Calculated properties

Ge5SiN8 in Pm, -2% uniaxial strain along [001]; DFT-PBE; lattice constant a 8.050 Å; lattice constant b 3.085 Å; lattice constant c 7.889 Å; density 4.884 g/cm³; mean distance to the nearest neighbour 1.815 Å; shortest distance from Ge to its first shell of neighbours 1.831 Å
trigonal Al₃NPAs in P3m1; DFT-PBE; volume 18.0 Å³/atom
trigonal InGa₄AlSb₆ in P3m1; SevenNet-l3i5 (machine-learned potential); elastic constant C44 13.83 GPa; Poisson's ratio (Hill average) 0.289; Vickers hardness (empirical estimate) 2.462 GPa; longitudinal speed of sound in a polycrystal 3.275 km/s; transverse speed of sound in a polycrystal 1.784 km/s; elastic Debye temperature 188.4 K
KNaGa2O4 in P1; WC; volume 11.5 Å³/atom
Pt3Pd in Cmmm; DFT-r2SCAN (remark: doubtful: it includes the strain energy of another functional's geometry); formation energy -0.01 eV/atom
orthorhombic CoNi₂Cu₃ in Pmmm, ε_[010] = -1%, uniaxial; DFT-PBE; net magnetic moment 0.45 μB/atom
hexagonal Mn₃Sn in P6₃/mmc, (0001)-plane biaxial strain: +1%; LAK; calculated band gap 0.00 eV
trigonal BaAuInAs₂ in P3m1, ε_[0001] = -3%, uniaxial; MACE-MPA-0 (machine-learned potential); lowest optical phonon at the zone centre (negative if imaginary) 47.22 cm⁻¹
TiPbSe₂Te₂, two-dimensional structure, with the lattice vectors of TiSnSe₂Te₂; rVV10; calculated band gap 0.00 eV
orthorhombic AgCuAl in Imm2; DFT-PBEsol; transverse speed of sound in a polycrystal 2.203 km/s; elastic Debye temperature 305.7 K
Al3BP3Sb in P3m1; DFT-PBE; density of states within about 0.2 eV of the Fermi level 0.152 states/eV per atom
tetragonal CrCoAs in P4/nmm, (001)-plane biaxial strain: +1.5%; DFT-PBEsol; net magnetic moment 0.71 μB/atom
normal spinel MnGa₂O₄, ε_[110] = +3%, uniaxial; MACE-MPA-0+D3(BJ) (machine-learned potential); energy relative to the unstrained cell 4.723 meV/atom; uniaxial stress, positive in tension 4.541 GPa
rhombohedral Pb₄SeTe₃ in R3̄m, (0001)-plane biaxial strain: +2.4%; CHGNet 0.3.0 (machine-learned potential); energy relative to the unstrained cell 2.375 meV/atom; mean in-plane stress, positive in tension 0.485 GPa
rutile NbO₂; HSEsol; calculated band gap 0.00 eV; vs observed: NbO2 (I41/a): band gap 0.88 eV
trigonal SnSi₄C₅ in P3m1; GFN1-xTB (tight binding); mean electron effective mass 0.59 m_e
γ-GaSe in R3m; PBE+D3(BJ); volume 24.5 Å³/atom; vs observed: GaSe (P63/mmc): volume 24.13 Å³/atom (diffraction)
tetragonal CaTl₂Si₂ in P4mm, +1% (110) biaxial strain, out-of-plane dimension fixed; DFT-PBEsol (remark: doubtful); density of states within about 0.2 eV of the Fermi level 0.245 states/eV per atom
orthorhombic TiGeO₄ in Cmmm; DFT-PBEsol (remark: without LO-TO splitting); highest zone-center phonon frequency 799 cm-1
hexagonal Ta₂VN₃ in P6̄2m; DFT-PBE; Drude plasma energy (mean over directions) 2.848 eV; Drude plasma energy (in the basal plane) 2.816 eV; Drude plasma energy (along c) 2.910 eV; resistivity times mean free path, ρλ (mean over directions) 26.45 10⁻¹⁶ Ω m²; resistivity times mean free path, ρλ (in the basal plane) 27.17 10⁻¹⁶ Ω m²; resistivity times mean free path, ρλ (along c) 25.12 10⁻¹⁶ Ω m²
monoclinic YNbO₄ in P2/c, (010)-plane biaxial strain: -2%; HSE06@PBE; calculated smallest direct gap 5.743 eV; vs observed: unstrained YNbO4 (monoclinic fergusonite, C2/c): band gap 4.55 eV (powder, UV-vis diffuse reflectance)
trigonal ZrNb₂V₃N₆ in P3m1, ε_[0001] = +1%, uniaxial; RPBE; volume 10.2 Å³/atom
BiScSeTe₂, two-dimensional structure; DFT-PBE (remark: doubtful: the k-points may have missed a band edge, or a crossing of bands); ionization energy 5.35 eV
cubic Co₄AlSiO₈ in F4̄3m, ε_[111] = -1.2%, uniaxial; PET-OMat-S (machine-learned potential); volume 9.9 Å³/atom